| Crystal | Symmetry | Case | Method | Remark | Result | experiment |
|---|---|---|---|---|---|---|
| LaCuOS (lanthanum copper oxysulfide) | P4/nmm | - | GGA-PBE | without LO-TO splitting | top optical phonon 450 cm⁻¹ | - |
| Tl2FeF5 | C2/c | - | PBE+U | - | net moment 0.00 μB per atom | - |
| Li2IrFeO4 | R-3m | - | MACE-MPA-0 (machine-learned potential) | - | lowest optical phonon at the zone centre (negative if imaginary) -34.19 cm⁻¹ | - |
| RuNiGe2 (ruthenium nickel germanide) | P21 | -2.4% biaxial strain in the (010) plane | PET-OMat-S (machine-learned potential) | - | volume 13.6 Å³ per atom | - |
| Sr2SnS4 (strontium tin sulfide) | Ama2 | +2.4% biaxial strain in the (010) plane | MACE-MPA-0 (machine-learned potential) | - | energy relative to the unstrained cell 6.849 meV/atom; mean in-plane stress, positive in tension 1.588 GPa | - |
| KFeCl3 (potassium iron chloride) | Pnma | +1.5% biaxial strain in the (010) plane, other dimensions held | GGA-PBEsol | - | largest spin moment on one atom 3.412 μB; energy relative to the unstrained cell 0.980 meV/atom; mean in-plane stress, positive in tension 0.808 GPa | unstrained KFeCl3 (Pnma): ordered moment = 4.1 μB (for Fe, 4.2 K, neutron powder diffraction) |
| VO | I4/mmm | at 4 GPa | GGA-PBE | - | net moment 0.00 μB per atom | - |
| GaAs (gallium arsenide) | P63mc | on the lattice of InAs | LDA | doubtful | shear modulus (Hill average) 30.66 GPa; Young's modulus (Hill average) 62.24 GPa; elastic constant C11 64.23 GPa; elastic constant C12 3.50 GPa; elastic constant C13 -3.72 GPa; elastic constant C33 71.93 GPa | unstrained GaAs (F-43m): shear modulus = 47 GPa (polycrystal, 298 K); unstrained GaAs (zincblende, F-43m): Young's modulus = 120 GPa |
| La2MnAlO6 (lanthanum manganese aluminum oxide) | P4/mmm | - | GGA-PBEsol | - | volume 11.1 Å³ per atom | - |
| gahnite (zinc aluminate) | - | +2.4% biaxial strain in the (001) plane | HSE06@PBE | - | calculated band gap 5.80 eV | - |
| intermetallic AuAl | Cmmm | - | r2SCAN+D3(BJ) | - | density of states within about 0.2 eV of the Fermi level 0.195 states/eV per atom; mean Fermi velocity 13.68 10⁵ m/s | - |
| Sc2InN3 (scandium indium nitride) | Immm | -3.6% uniaxial strain along [100] | GGA-PBE | - | longest distance from In to its first shell of neighbours 2.319 Å; mean transverse strain 0.802 % | - |
| intermetallic CoCu | C2/m | -1.6% uniaxial strain along [100] | MEAM (force field) | - | volume 11.6 Å³ per atom | - |
| WTiO4 (tungsten titanium oxide) | Cmmm | +3% uniaxial strain along [010] | GGA-PBEsol | - | volume 11.0 Å³ per atom | - |
| KFeTe2 (potassium iron telluride) | C2/c | - | GGA-PBE | doubtful: the gap is so narrow that the bands may be inverted | mean electron mass 1.31 electron masses | - |
| HfSiO4 | I41/a | on the lattice of HfGeO4 | GGA-PBEsol | - | mean distance to the nearest neighbour 1.767 Å; mean distance from the Si site to its 4 nearest neighbours 1.684 Å | - |
| intermetallic BaPtSn | P-6m2 | - | RPBE | - | calculated band gap 0.00 eV | - |
| intermetallic V3Mn3Sn2 | Pm | -1% uniaxial strain along [010] | GGA-PBE | doubtful | net moment 0.56 μB per atom | - |
| CaCoNiP2 | I-4m2 | +1.2% uniaxial strain along [001] | GGA-PBEsol | - | calculated band gap 0.00 eV | - |
| C15 YCo2 | - | - | GGA-PBE | - | density of states within about 0.2 eV of the Fermi level 1.145 states/eV per atom; spin polarisation near the Fermi level -66.90 %; largest spin moment on one atom 1.165 μB | - |
| BaSrHf2O6 (barium strontium hafnium oxide) | P4/mmm | -1.2% uniaxial strain along [001] | GGA-PBEsol | - | volume 13.9 Å³ per atom | - |
| PdAu4Cu3Sn4 | C2/m | +1.6% uniaxial strain along [010] | GGA-PBE | - | density of states within about 0.4 eV of the Fermi level 0.353 states/eV per atom; energy relative to the unstrained cell 1.479 meV/atom; uniaxial stress, positive in tension 1.492 GPa | - |
| CoAgNi | P3m1 | -2.25% uniaxial strain along [0001], other dimensions held | GGA-PBEsol | doubtful | density of states within about 0.4 eV of the Fermi level 1.072 states/eV per atom; largest spin moment on one atom 1.798 μB; energy relative to the unstrained cell 6.460 meV/atom; uniaxial stress, positive in tension -6.992 GPa | - |
| InGa3N4 | Pm | - | r2SCAN+D3(BJ)-ATM | without LO-TO splitting | top optical phonon 710 cm⁻¹ | - |
| ScInN2 (scandium indium nitride) | P4/mmm | +2% uniaxial strain along [001] | r²SCAN | without LO-TO splitting | top optical phonon 495 cm⁻¹ | - |
| CuAu-I ordered InGaAs2 | P-4m2 | -1.5% biaxial strain in the (001) plane | GGA-PBE | - | energy relative to the unstrained cell 3.445 meV/atom; mean in-plane stress, positive in tension -1.332 GPa | - |
| Ni3Si5As | P3m1 | - | LDA | - | density of states within about 0.2 eV of the Fermi level 0.238 states/eV per atom | - |
| Ge2Bi3SbTe8 | - | two-dimensional structure, +1.5% biaxial strain in its plane | GGA-PBE | - | electron affinity 4.35 eV | - |
| alpha-ferric oxide | R-3c | - | GGA-PBE | doubtful: the run may have ended in a false, metastable or unconverged electronic or spin state | largest spin moment on one atom 3.573 μB | ordered moment = 5 μB (α, corundum, for Fe, approximate, neutron diffraction) |
| Cr3PO7 | R3m | - | GGA-PBEsol | - | energy of formation -1.91 eV per atom | - |
| ScInGa2O6 (scandium indium gallium oxide) | R3 | +1.6% biaxial strain in the (0001) plane | GGA-PBEsol | - | volume 11.0 Å³ per atom | - |
| ZrS2 | - | sheet, -1.5% uniaxial strain along a shortest lattice vector | WC | without LO-TO splitting | top optical phonon 346 cm⁻¹ | - |